Simulation summary

We ran WC on hcp Ru (P63/mmc) and found that its volume per atom is 13.4 Å³ per atom. Measurements on it find a volume of 13.57 Å³/atom (diffraction).

When BaSrRuO4 (I4mm) (+1% biaxial strain in the (001) plane) is calculated with DFT-PBE, the volume per atom is 15.2 Å³ per atom.